Computed values

tetragonal YIn2GaN4 [P-42m, tetragonal]
functional: optB86b-vdW
electron effective mass: 0.15 m_e

trigonal Ta4Ga2CN [P-3m1, trigonal]
functional: TPSS
volume: 13.9 Å³/atom

trigonal Ga5BN6 [P3m1, trigonal]
functional: DFT-PBEsol
bulk modulus: 203 GPa

beta-gallium(III) oxide [C2/m, monoclinic], ε_biax = -1.5% in the (001) plane
functional: DFT-r2SCAN
lattice constant a: 12.10 Å
lattice constant b: 3.002 Å
lattice constant c: 5.878 Å
density: 6.000 g/cm³
mean distance to the nearest neighbour: 1.859 Å
shortest distance from Ga to its first shell of neighbours: 1.834 Å
experimental value: Ga2O3 (C2/m): a = 4.982, c = 13.433 Å (298 K, on the paper's own axes); unstrained Ga2O3 (β, C2/m): density = 5.95 g/cm³

tetragonal TaAuNi2 [I4/mmm, tetragonal]
functional: MACE-MPA-0 (machine-learned potential)
volume: 14.3 Å³/atom

trigonal Cd2ZnS2Te [P3m1, trigonal]
functional: DFT-r2SCAN
volume: 26.4 Å³/atom

cubic NbRhCo4 [F-43m, cubic]
functional: OFR2
magnetic moment: 1.04 μB/atom

rhombohedral Ga4Al2BSb7 [R3m, rhombohedral]
functional: DFT-r2SCAN
density of states within about 0.4 eV of the Fermi level: 0.049 states/eV per atom

tetragonal NbPd4 [I4/m, tetragonal], ε_biax = -0.5% in the (001) plane
functional: DFT-r2SCAN
volume: 15.2 Å³/atom

cubic AlN (aluminum nitride) [Fm-3m, cubic], ε_biax = -1% in the (111) plane
functional: r2SCANh
theoretical smallest direct gap: 7.611 eV
experimental value: AlN (F-43m): smallest direct gap = 5.93 eV (film, spectroscopic ellipsometry)

tetragonal TiNb7 [P4/mmm, tetragonal]
functional: DFT-HSE06
remark: without LO-TO splitting
highest zone-center phonon: 222 cm-1

hexagonal HgScAu2Si2 [P-6m2, hexagonal], +4.5% biaxial strain parallel to (0001), zero out-of-plane strain
functional: M06-SX
theoretical band gap: 0.00 eV

cubic ordered Cd0.75Hg0.25Se [P-43m, cubic]
functional: B3LYP
theoretical smallest direct gap: 1.274 eV

monoclinic CuHg2GaTe3S [Cm, monoclinic]
functional: PET-OMat-S (machine-learned potential)
formation energy: -0.23 eV/atom

tetragonal Al3P2Sb [I-4m2, tetragonal]
functional: DFT-r2SCAN
theoretical band gap: 1.30 eV

BaNiPF [P4/nmm], +1.6% biaxial strain in the (001) plane, other dimensions held
functional: DFT-PBEsol
lowest optical phonon at the zone centre (negative if imaginary): -47.70 cm⁻¹

rhombohedral Lu2NS [R3m, rhombohedral]
functional: DFT-HSE06
volume: 16.5 Å³/atom

rhombohedral ordered Sn0.6Si0.3Ge0.1 [R3m, rhombohedral], pressurized to 1.5 GPa
functional: DFT-r2SCAN
lowest optical phonon at the zone centre (negative if imaginary): 31.17 cm⁻¹

tetragonal GaAl2N3 [I-4m2, tetragonal], ε_biax = -2% in the (001) plane
functional: DFT-PBEsol
lowest optical phonon at the zone centre (negative if imaginary): 205.2 cm⁻¹
mean lattice thermal conductivity at 300 K: 135.0 W/(m K)
lattice thermal conductivity across the c axis at 300 K: 160.2 W/(m K)
mean lattice thermal conductivity at 300 K with a single isotope of each element: 142.0 W/(m K)

full-Heusler FeCo2Ga, uniaxial [111] strain of +0.75%
functional: SCAN+rVV10
density of states within about 0.2 eV of the Fermi level: 0.328 states/eV per atom
mean Fermi velocity: 5.503 10⁵ m/s
spin polarisation near the Fermi level: 18.35 %
largest spin moment on one atom: 2.881 μB
energy relative to the unstrained cell: 0.691 meV/atom
uniaxial stress, positive in tension: 2.655 GPa

tetragonal CaMgS2 [P4/mmm, tetragonal], ε_biax = +1.2% in the (001) plane
functional: DFT-PBEsol
energy relative to the unstrained cell: 2.765 meV/atom
mean in-plane stress, positive in tension: 1.793 GPa

monoclinic Ga2AlN2As [Cm, monoclinic]
functional: DFT-r2SCAN
volume: 14.1 Å³/atom

Li8Po3Te [Pm-3m]
functional: DFT-HSE06
theoretical band gap: 2.76 eV

tetragonal LaAgSi [I41md, tetragonal]
functional: AM05
remark: doubtful: it includes the strain energy of another functional's geometry
formation energy: -0.53 eV/atom

trigonal NaLiZnTe2 [P3m1, trigonal]
functional: DFT-r2SCAN
remark: without LO-TO splitting
highest zone-center phonon: 344 cm-1

cubic barium fluoride [Fm-3m, cubic]
functional: optB88-vdW
volume: 19.8 Å³/atom
experimental value: volume = 19.86 Å³/atom (diffraction)

rhombohedral Mg3Sc2 [R-3m, rhombohedral]
functional: r2SCAN+SOC
volume: 23.7 Å³/atom

tetragonal Ni2B (dinickel boride) [I4/mcm, tetragonal], ε_biax = -2% in the (001) plane
functional: DFT-PBEsol
density of states within about 0.2 eV of the Fermi level: 0.555 states/eV per atom
energy relative to the unstrained cell: 11.08 meV/atom
mean in-plane stress, positive in tension: -10.88 GPa

ScCuSSe [P3m1]
functional: DFT-PBEsol
lowest optical phonon at the zone centre (negative if imaginary): 95.04 cm⁻¹

cubic AlVO4 (aluminium vanadate) [F-43m, cubic]
functional: BLYP+U
volume: 21.8 Å³/atom

tetragonal TiPt5P [P4/mmm, tetragonal], under +2.25% shear between [110] and [001]
functional: DFT-HSE06
density of states within about 0.2 eV of the Fermi level: 0.402 states/eV per atom
energy relative to the unstrained cell: 1.204 meV/atom
shear stress: 1.198 GPa

NbSn2S2Se4 [P3m1]
functional: rev-vdW-DF2
density of states within about 0.2 eV of the Fermi level: 0.357 states/eV per atom